First-principles data

crystal, symmetry, case, functional, calculated lowest direct band-gap energy E_dir [eV], observed
Li₂MgO₂Se₂Sr₂, "I4/mmm, no. 139", -, MN15, 5.255, -
Ca₂IP, "P3̄m1, no. 164", -, HSE06 hybrid DFT, 2.185, -
AgF₂K, "P6₃/mmc, no. 194", -, DD-PBE0, 6.394, -
P₂Sr₃, "P3̄m1, no. 164", -, DFT (PBEsol), 1.110, -
Ge2SeTe, R3m, +1% biaxial strain in the (0001) plane, LDA (VWN), 0.977, -
AsCsZn, "P6₃/mmc, no. 194", -, DFT (PBEsol), 0.388, -
BiOSbSr₄, "I4mm, no. 107", -, DFT (PBEsol), 0.994, -
δ-NOTa, -, -, LC-ωPBE, 8.200, "NOTa (C2/m): smallest direct gap = 2.59 eV (powder, optical)"
Ag2SrGeCl6, R3, -, DD-r2SCANH, 5.763, -
ordered In₀.₂₅Ga₀.₇₅P₀.₇₅As₀.₂₅, "Amm2, no. 38", -, HSE06 hybrid DFT, 1.716, -
3R-WS2, R3m, +3% shear strain between [1-100] and [11-20], DFT-LDA, 1.848, "unstrained WS2 (3R, R3m): smallest direct gap = 2.06 eV (77 K, A exciton transition energy, exciton binding not added)"
Sn2O3, C2/m, -2% biaxial strain in the (001) plane, evGW0@r2SCAN, 3.007, -
Fr2KYI6, Fm-3m, -, HSE06 hybrid DFT, 4.339, -
GaIn₂Lu₂N₅, "R3̄m, no. 166", -, r2SCAN meta-GGA, 1.704, -
CaHgSe₂, "R3̄m, no. 166", -, PBEsol+D3(BJ), 1.109, -
rocksalt CaSe, -, -, B3PW91, 4.689, smallest direct gap = 4.9 eV